CuRhS2 (P-3m1, no. 164) / PBEsol0 / V/N 14.7 Å3/atom
L10 MnPd (P4/mmm), -0.75% uniaxial strain along [110] / DFT-HSE06 / V/N 15.5 Å3/atom; vs measured: unstrained MnPd (P4/mmm): volume = 14.84 Å³/atom (diffraction)
Ag3InCu2Sn2 (Amm2, no. 38) / HISS (remark: doubtful: it relaxed to a cell whose proportions differ from the given one's by over 8%) / V/N 18.6 Å3/atom
Ga2AlN2As (P3m1, no. 156) / DFT-PBEsol / V/N 14.3 Å3/atom
Ti2Zr4B3C (C2, no. 5) / TM / V/N 15.2 Å3/atom
monoclinic wolframite scandium niobate, uniaxial strain ∥ [001]: +2% / r2SCAN+SOC / V/N 11.7 Å3/atom
Pb4SeS2Te (Pmmm, no. 47) / BEEF-vdW / V/N 30.9 Å3/atom
Ta2TiN3 (Cm, no. 8) / r2SCAN+SOC / V/N 10.4 Å3/atom